Calculated properties

LaRhNiSnSb [Cmme], Ge atom occupying a Sb lattice site (GeSb), substituted fraction x = 1/6 by r²SCAN => energy of substitution 0.15 eV
Ti5Ru4Al(110) slab [P4/mmm], 8.7-Å-thick slab by HSE (remark: doubtful: it includes the strain energy of another functional's geometry) => surface energy per unit area 2.55 J/m^2
Rb2NaIrCl6(11-20) slab [P-3m1], 14.0-Å-thick slab by rVV10 (remark: doubtful: it includes the strain energy of another functional's geometry) => surface energy per unit area 0.24 J/m^2
PtAuCuIn(100) slab [I-4m2], 8.0-Å-thick slab by GGA-PBEsol => density of states N(E) averaged over approximately EF ± 0.2 eV 0.372 states/eV per atom
TiBrCl [Cm] by r2SCAN+D3(BJ) (remark: doubtful) => direction-averaged hole mass mh (harmonic mean) 1.010 mₑ
Cs3PtO4 [I4/mmm] by GGA-PBEsol (remark: without LO-TO splitting) => highest-frequency Γ mode without LO–TO splitting 711 cm^-1
2H-niobium ditelluride by r2SCAN+D3(BJ) => atomic volume 26.5 Å³/atom; vs expt.: NbTe2 (C2/m): volume = 26.20 Å³/atom (diffraction)
Sc3RuAl3Sn2(10-10) slab [P-62m], 6.0-Å-thick slab by HSE (remark: doubtful: it includes the strain energy of another functional's geometry) => surface energy per unit area 1.24 J/m^2
RuRhNi2Cu8 [I4/mmm] by PET-OMat-S (machine-learned potential) => atomic volume 12.1 Å³/atom
Hf3Ta2Ge3 [P63/mcm], neutral Hf vacancy, 32-atom cell by r²SCAN => density of states N(E) averaged over approximately EF ± 0.4 eV 0.426 states/eV per atom
CuSnBi [F-43m] by HSE => calculated Eg 0.00 eV
WPt3 [Pmmn], neutral missing Pt atom (VPt) (site 2 of 2), 32-atom host supercell by r²SCAN => average outward displacement of the defect's nearest neighbors -0.064 Å, largest host-atom relaxation distance 0.128 Å
FrCdI3(110) slab [C2/m], 17.4-Å-thick slab by HISS+SOC => ionisation energy 6.77 eV
inverse perovskite rubidium auride oxide, Cd atom occupying an Au lattice site (CdAu), substituted fraction x = 1/7 by GGA-PBEsol => calculated E_LUMO − E_HOMO 0.000 eV
CaCdZnNAs [P21/m] by PET-MAD-S 1.6 (machine-learned potential) => highest phonon frequency at q = 0 for the cell used in the calculation 602.6 cm^-1
Zr2Co12Si7 [P-6], Sb substituting for Si (site 1 of 3), 1 in 14 by r²SCAN (remark: doubtful: the cells may be in different spin or electronic states, so their differences needn't come from the stated change) => a-axis length 9.034 Å, cell length c 3.606 Å, avg. dopant–NN distance (3 neighbors) 2.334 Å, relative change in volume per atom 2.870 %